Compound; Symmetry; System; Functional; Remark; Result; experimental value
(11-20) BaIrGa₂ surface; R-3m, rhombohedral; 8.6 Å film; vdW-DF3-opt1; -; workfunction 3.36 eV; -
Ca3LaNi8; R3m; -; r²SCAN+rVV10; -; density of states within about 0.4 eV of the Fermi energy 0.743 states/eV per atom; -
(001) FeIr₂Ni₈ surface; C2/m, monoclinic; 10.9 Å film; r2SCAN meta-GGA; -; "mean NN distance 2.435 Å; z_max − z_min of the slab's atomic positions 10.04 Å; separation of the closest pair of atoms 2.365 Å"; -
delafossite PdCoO2; R-3m; -; DFT-LDA; -; density of states within about 0.4 eV of the Fermi energy 0.440 states/eV per atom; -
(100) YCoSn surface; Pnma, orthorhombic; 3.6 Å film; MACE-MPA-0 (machine-learned potential); -; surface energy γ 1.15 J m-2; -
Nb₂Pt₉Au; P4/mmm, tetragonal; neutral missing platinum atom (v_Pt) (site 1 of 4), 24-atom cell; r2SCAN meta-GGA; -; "mean outward relaxation of the nearest neighbours around the defect -0.006 Å; maximum host-atom displacement 0.036 Å"; -
(010) Ca₆O₅F surface; C2/m, monoclinic; 10.1 Å film; r2SCAN meta-GGA; -; surface energy γ 1.27 J m-2; -
Ru₃PtNi₃Ge₄; P3m1, trigonal; -; DFT-LDA; -; density of states within about 0.4 eV of the Fermi energy 0.743 states/eV per atom; -
Ti₃Se₅; P-1, triclinic; substitutional iodine impurity at the selenium site (I_Se) (site 3 of 5), 1 in 20; r2SCAN meta-GGA; -; ΔE_sub 0.96 eV; -
MgZnO2; Pmmn; (100) surface, 7.5 Å film; HSE06 hybrid DFT; -; theoretical smallest direct gap 2.120 eV; MgZnO2 (alloy, P63mc): band gap = 4.5 eV (film)
MoIrCo₃Ni₃; P-4m2, tetragonal; substitutional platinum impurity at the nickel site (Pt_Ni) (next to 4 Co, 4 Ir and 4 Ni), 1 in 12; DFT (PBEsol); -; "density of states within about 0.4 eV of the Fermi energy 1.324 states/eV per atom; spin polarization around the Fermi energy -17.07 %; total magnetic moment per cell 13.94 μB; largest atomic spin magnetic moment 0.972 μB"; -
PbCdSn2Se4; P2/m; Br substituting for Se (next to 1 Cd, 2 Pb and 3 Sn), 1 in 16; DFT (PBEsol); doubtful; ΔE_sub -0.01 eV; -